Calculated properties

Q: What does a learned potential, on a structure that the potential relaxed and DFT didn't give for KLiP$_2$O$_6$ (Fdd2, #43)?
A: The V$_{MLIP}$ (MLIP-relaxed geometry, not DFT-relaxed) is 14.11 A^3/atom, the MLFF formation energy E$_{form}$ of the MLFF-optimised structure without DFT re-optimisation is -2.470 eV/atom and the ML-potential decomposition energy (negative if stable, structure relaxed by the potential and not by DFT) is 120 meV/atom.
In the lab, KLiP2O6 (P21/c) shows a volume of 13.83 Å³/atom (diffraction).

Q: What does DFT (r2SCAN) give for Ga$_3$Si$_5$P$_2$ (I$\bar{4}$m2, #119)?
A: The net spin moment is 0.00 μ_B/atom.

Q: What does phonons alone in PBEsol, at 300 K give for Cu$_3$TiTe$_2$S$_2$ (Cmm2, #35)?
A: The electronic mean free path ℓ at T = 300 K is 3.5 nm.

Task: estimate the DFT (r2SCAN) result for FrB$_3$O$_5$ (P2$_1$2$_1$2$_1$, #19) (temperature: 300).
Answer: lattice thermal conductivity along the most conductive direction at 300 K (BTE, r2SCAN) 1.77 W m-1 K-1, isotopically pure average lattice thermal conductivity at 300 K (r2SCAN, BTE) 1.26 W m-1 K-1, relative weight of four-phonon processes in the scattering of heat-conducting phonons at 300 K (r2SCAN Boltzmann transport) 18 % and thermal-conductivity-weighted median phonon mean free path at 300 K from r2SCAN BTE calculations 2.4 nm

Q: What does r2SCAN+rVV10, from the optical spectrum give for rock-salt ZrN (Fm-3m)?
A: The intraband plasma frequency is 8.93 eV.
Measurements on ZrN (Fm-3m) find a plasma energy of 8.08 eV (film, Drude-Lorentz fit to a published dielectric function).

Q: What does r2SCAN+rVV10 give for ScZr (Pmma)?
A: The net spin moment is 0.00 μ_B/atom.

Task: estimate the DFT (r2SCAN) result for YbZn2 (Imma).
Answer: E$_f$ -0.39 eV/atom

Q: What does DFT (r2SCAN) give for BaMnZnP$_2$ (I$\bar{4}$m2, #119)?
A: The maximum atomic magnetic moment μ$_{max}$ is 3.78 μ_B, the μ$_{0M}$ is 0.00 T and the energy of the lowest non-ferromagnetic order relative to the ferromagnetic state is -264 meV per magnetic atom.

Task: estimate the r2SCAN+rVV10 result for orthorhombic CaCl2 (Pnnm).
Answer: V/N 27.4 A^3/atom
Experimentally, it has a volume of 28.09 Å³/atom (diffraction).

Task: estimate the a fit to the RPA's screening (on r2SCAN's bands) result for weberite-type La$_3$TaO$_7$.
Answer: reciprocal screening length 1.40 Å⁻¹

Task: estimate the DFT (r2SCAN) result for rock-salt PdH.
Answer: density 10.34 g/cm3, cohesive energy per atom 3.28 eV/atom and total DOS at the Fermi energy 0.22 per eV per atom
In the lab, it shows a cohesive energy of 3.29 eV per atom.

Task: estimate the DFT (r2SCAN) result for Zr4Nb5WAl2 (Amm2).
Answer: calculated bandgap energy 0.00 eV